DFT results

## YLuAsBi (space group R3m)
PBE results
cell length a: 4.222 Å
cell length c: 21.14 Å
theoretical density: 8.361 g cm⁻³
mean NN distance: 2.949 Å
separation of the closest pair of atoms: 2.888 Å

## ordered In<sub>0.5</sub>Al<sub>0.5</sub>Sb<sub>0.5</sub>As<sub>0.5</sub> (space group P3m1), Ge at the In position (Ge<sub>In</sub>) (next to 3 As and 1 Sb), 1/9 substitution
r²SCAN results
cell length a: 4.313 Å
cell length c: 21.35 Å
average nearest-neighbor distance at the 4-coordinate dopant site: 2.586 Å
volume change per atom: -0.823 %

## theophrastite (H<sub>2</sub>NiO<sub>2</sub>)
r²SCAN+rVV10 results
cell length a: 3.114 Å
cell length c: 4.429 Å
measured: a = 3.117, c = 4.595 Å

## Cs2PbCl6 (space group I4/mmm)
PBEsol results
cell length a: 7.356 Å
cell length c: 10.40 Å
theoretical density: 4.048 g cm⁻³
mean NN distance: 2.790 Å
average distance between Pb and its 6 nearest neighbours: 2.537 Å

## Bi<sub>2</sub>Te<sub>2</sub>Se (space group R-3m), Sb at the Se position (Sb<sub>Se</sub>), with 14.3% antimony and -1% equibiaxial strain parallel to (0001) in the ordered crystal's frame
PBE+D3(BJ) results
cell length a: 4.255 Å
average nearest-neighbor distance at the 6-coordinate dopant site: 3.112 Å
volume change per atom: 0.035 %

## lead cadmium telluride PbCdTe<sub>2</sub> (space group R3m), Zn at the Cd position (Zn<sub>Cd</sub>), 1/7 substitution
PBE+D3(BJ) results
cell length a: 4.514 Å
cell length c: 24.93 Å
average nearest-neighbor distance at the 4-coordinate dopant site: 2.649 Å
volume change per atom: -1.369 %

## ordered Ga<sub>0.5</sub>Al<sub>0.5</sub>P<sub>0.5</sub>Sb<sub>0.5</sub> (space group R3m)
PBE results
cell length a: 4.157 Å
cell length c: 20.42 Å
theoretical density: 4.068 g cm⁻³
mean NN distance: 2.468 Å
separation of the closest pair of atoms: 2.378 Å

## La-Pt compound LaPt<sub>5</sub> (space group P6/mmm), Cu at the Pt position (Cu<sub>Pt</sub>) (6-fold site), 10% Cu doping
PBE results
cell length a: 5.437 Å
cell length c: 4.387 Å
average nearest-neighbor distance at the 6-coordinate dopant site: 2.658 Å
volume change per atom: -1.435 %

## Sb<sub>6</sub>SeTe<sub>8</sub> (space group Cm), As at the Te position (As<sub>Te</sub>) (site 5 of 5), 12.5% As doping
r²SCAN+D3(BJ) results
cell length a: 7.357 Å
cell length b: 12.58 Å
cell length c: 10.28 Å
average nearest-neighbor distance at the 6-coordinate dopant site: 2.978 Å
volume change per atom: -4.130 %

## MoSeTe (space group P6<sub>3</sub>mc), Cr at the Mo position (Cr<sub>Mo</sub>), 12.5% Cr doping
rev-vdW-DF2 results
remark: doubtful
cell length a: 3.411 Å
cell length c: 13.46 Å
average nearest-neighbor distance at the 6-coordinate dopant site: 2.565 Å
volume change per atom: -0.791 %

## InAl<sub>2</sub>B<sub>3</sub>Sb<sub>6</sub> (space group Cm)
r²SCAN results
cell length a: 7.042 Å
cell length b: 12.20 Å
cell length c: 7.244 Å
theoretical density: 5.255 g cm⁻³
mean NN distance: 2.405 Å
conventional-cell β: 108.9 degrees

## zirconium cobalt nickel silicide ZrCoNiSi<sub>2</sub> (space group I-4m2), Sc at the Zr position (Sc<sub>Zr</sub>), 1/5 substitution
PBEsol results
cell length a: 3.715 Å
cell length c: 9.653 Å
average nearest-neighbor distance at the 16-coordinate dopant site: 2.959 Å
volume change per atom: 0.116 %

## CrCo3O8 (space group R-3m)
PBE+D3(BJ) results
cell length a: 5.629 Å
cell length c: 13.39 Å
theoretical density: 4.838 g cm⁻³
mean NN distance: 1.877 Å
average layer spacing d<sub>avg</sub>: 4.462 Å

## tungsten molybdenum chromium nitride WMo<sub>2</sub>CrN<sub>4</sub> (space group P-3m1)
LDA results
cell length a: 2.798 Å
cell length c: 10.96 Å

## ordered Ba<sub>0.5</sub>Ca<sub>0.5</sub>Sb<sub>2</sub> (space group Pm), Cd at the Sb position (Cd<sub>Sb</sub>) (site 4 of 4), 1/16 substitution
PBE results
cell length a: 4.805 Å
cell length b: 4.480 Å
cell length c: 9.315 Å
average nearest-neighbor distance at the 2-coordinate dopant site: 2.948 Å
volume change per atom: -0.266 %

## Al-Ag compound AlAg (space group P4/mmm)
r²SCAN results
cell length a: 2.840 Å
cell length c: 12.30 Å

## CdZn3S2Se2 (space group P3m1), In substituting for Zn (site 1 of 3), 8.33% In
PBEsol results
cell length a: 3.983 Å
cell length c: 13.24 Å
average nearest-neighbor distance at the 4-coordinate dopant site: 2.591 Å
volume change per atom: 2.872 %

## simple cubic germanium (space group Pm-3m)
PBEsol results
cell length a: 2.668 Å
theoretical density: 6.350 g cm⁻³
mean NN distance: 2.668 Å
separation of the closest pair of atoms: 2.668 Å
measured: Ge (α, Fd-3m): density 5.32 g/cm³

## Th-Au-Al compound ThAu<sub>2</sub>Al<sub>2</sub> (space group P4/nmm)
r²SCAN results
cell length a: 4.397 Å
cell length c: 10.41 Å

## Pt-Ni-Al compound PtNi<sub>3</sub>Al<sub>4</sub> (space group R3), Ga at the Al position (Ga<sub>Al</sub>) (next to 6 Al, 6 Ni and 1 Pt), 25% Ga doping
PBEsol results
cell length a: 6.588 Å
cell length c: 8.109 Å
average nearest-neighbor distance at the 13-coordinate dopant site: 2.686 Å
volume change per atom: 0.210 %

## zirconium molybdenum nitride ZrMoN<sub>2</sub> (space group P3m1), with -0.5% equibiaxial strain parallel to (0001) in the ordered crystal's frame
PBEsol results
cell length a: 2.964 Å
cell length c: 5.610 Å

## strontium aluminum silicide SrAl<sub>2</sub>Si<sub>2</sub> (space group P-3m1)
PBE results
cell length a: 4.207 Å
cell length c: 7.437 Å
measured: a = 4.19, c = 7.429 Å (trigonal CaAl2Si2-type, powder XRD)

## Si4Ge3C (space group R3m), under +3% of biaxial strain in the (111) plane
PBEsol results
cell length a: 7.624 Å
cell length c: 8.983 Å

## ordered MoS<sub>1.5</sub>Se<sub>0.5</sub> (space group Pmn2<sub>1</sub>)
PBE+D3(BJ) results
cell length a: 3.180 Å
cell length b: 5.503 Å
cell length c: 12.27 Å
theoretical density: 5.680 g cm⁻³
mean NN distance: 2.419 Å
average layer spacing d<sub>avg</sub>: 6.132 Å

## MgZn2O3 (space group Pmm2), Ag substituting for Zn (site 3 of 3), 12.5% Ag
r²SCAN results
cell length a: 3.240 Å
cell length b: 9.724 Å
cell length c: 4.608 Å
average nearest-neighbor distance at the 4-coordinate dopant site: 2.207 Å
volume change per atom: 2.518 %

## ordered Ge<sub>0.0625</sub>Si<sub>0.9375</sub> (space group Amm2), B at the Si position (B<sub>Si</sub>) (site 10 of 11), 1/30 substitution
PBEsol results
cell length a: 3.812 Å
cell length b: 7.616 Å
cell length c: 21.70 Å
average nearest-neighbor distance at the 4-coordinate dopant site: 2.071 Å
volume change per atom: -2.959 %

## magnesium cadmium zinc oxide MgCdZnO<sub>3</sub> (space group P3m1)
PBEsol results
cell length a: 3.340 Å
cell length c: 16.45 Å

## platinum cobalt oxide PtCoO<sub>2</sub> (space group R-3m)
PBEsol results
cell length a: 2.806 Å
cell length c: 17.73 Å
theoretical density: 11.79 g cm⁻³
mean NN distance: 1.912 Å
separation of the closest pair of atoms: 1.886 Å
measured: a = 2.82, c = 17.8 Å (delafossite)

## t-zirconium dioxide, Sc at the Zr position (Sc<sub>Zr</sub>), 1/8 substitution
PBE results
cell length a: 3.639 Å
cell length c: 5.228 Å
average nearest-neighbor distance at the 4-coordinate dopant site: 2.100 Å
volume change per atom: -0.104 %

## titanium tantalum silicide TiTaSi<sub>2</sub> (space group Immm)
PBEsol results
cell length a: 3.534 Å
cell length b: 4.483 Å
cell length c: 7.489 Å
theoretical density: 7.977 g cm⁻³
mean NN distance: 2.561 Å
separation of the closest pair of atoms: 2.548 Å

## niobium arsenide (space group P-6m2), Ta at the Nb position (Ta<sub>Nb</sub>), 1/18 substitution
PBE results
cell length a: 3.421 Å
cell length c: 3.491 Å
average nearest-neighbor distance at the 6-coordinate dopant site: 2.636 Å
volume change per atom: -0.024 %

## SnSiTe (space group P4/nmm)
r²SCAN+rVV10 results
cell length a: 3.733 Å
cell length c: 10.77 Å